First-principles data

- Cs2MgInSb2 (Ibam): r²SCAN+rVV10 absorption of a small sphere in water (400 to 700 nm) 12 μm²/μm³, absorption of a small sphere in water (700 to 1350 nm) 3.4 μm²/μm³
- Al4Ca3Pt4 (I-43m): r²SCAN absorption of a small sphere in water (400 to 700 nm) 26 μm²/μm³, absorption of a small sphere in water (700 to 1350 nm) 5.6 μm²/μm³
- CaIr4In2Sn4 (I-42m): r²SCAN colour CIELAB (L*) 74, colour CIELAB (a*) -1, colour CIELAB (b*) -4, colour CIELAB (C*) 4
- Al3Cu2Pd2 (R-3m): r²SCAN daylight through a 10 nm film 57 %, width of hyperbolic range 0.00 eV, mean interband ε2 from 800 to 2500 nm 8.5
- Ba2CuF6 (Cmce): r²SCAN shifted to the HSE06 gap refractive index at long wavelengths 1.56, electronic permittivity 2.43, refractive index at 589 nm 1.57, birefringence at long wavelengths 0.026, birefringence at 589 nm 0.034, Abbe number 53
- Ba2Ca6Ir (Fm-3m): r²SCAN colour CIELAB (L*) 76, colour CIELAB (a*) 1, colour CIELAB (b*) -3, colour CIELAB (C*) 3
- LaPdSiZn2 (Imm2): r²SCAN nearest neighbours (Zn–Si) 2.45 Å, nearest neighbours (Pd–Si) 2.47 Å, nearest neighbours (La–Pd) 3.22 Å
- F6PuRbTl (P-31c): r²SCAN+U electrons per atom (filled shells, Rb 4p) 6.0, band centre from the valence band top (filled shells, Rb 4p) -8.68 eV, electrons per atom (filled shells, Tl 6s) 1.9, band centre from the valence band top (filled shells, Tl 6s) -2.32 eV, electrons per atom (filled shells, Tl 6p) 0.3, band centre from the valence band top (filled shells, Tl 6p) -3.54 eV
- SmCoB5O10 (P21/c): r²SCAN+U effective density of valence states at 300 K 7.8e+20 per cm³, distance to the next valence band of its spin 0.00 eV, distance to the valence top of the other spin 0.21 eV
- C9H13Ga (P-1): r²SCAN+rVV10 volume 9.1 Å³ per atom [experimental value: volume 9.68 Å³/atom (100 K, diffraction)]
- Cs3AuO (P63/mmc): r²SCAN+rVV10 shear modulus 4.9 GPa, Young's modulus 13.2 GPa, Poisson ratio 0.35, density 5.71 g/cm³, hydrostatic bulk modulus 14.4 GPa, universal anisotropy index 7.7
- Ca2Cs3F7 (I4/mmm): r²SCAN formation energy -3.60 eV per atom
- Cd4F12KNa3 (Im-3): r²SCAN field gradient Vzz (K) 0.00 ×10²¹ V/m², field gradient Vzz (Na) 2.57 ×10²¹ V/m², field gradient's asymmetry (Na) 0.15, quadrupole coupling size (Na) 6.47 MHz, highest NQR line (Na) 3.24 MHz, field gradient Vzz (Cd) 0.27 ×10²¹ V/m²
- Al4BaGe2Pt (R-3m): r²SCAN states at the Fermi level per eV per atom of its element (Ba 5d) 0.37, states at the Fermi level per eV per atom of its element (Pt 5d) 0.095, states at the Fermi level per eV per atom of its element (Al 3p) 0.27, states at the Fermi level per eV per atom of its element (Ge 4s) 0.009, states at the Fermi level per eV per atom of its element (Ge 4p) 0.43
- Rh2Zn (Cm): r²SCAN mean Bader basin volume (Rh) 15.0 Å³, mean Bader basin volume (Zn) 11.0 Å³
- CaGa2IrPd (P4/nmm): r²SCAN interband ε2 (0.5 eV) 76, interband ε2 (0.75 eV) 79, interband ε2 (1 eV) 40, interband ε2 (1.25 eV) 28, interband ε2 (1.5 eV) 20, interband ε2 (2 eV) 17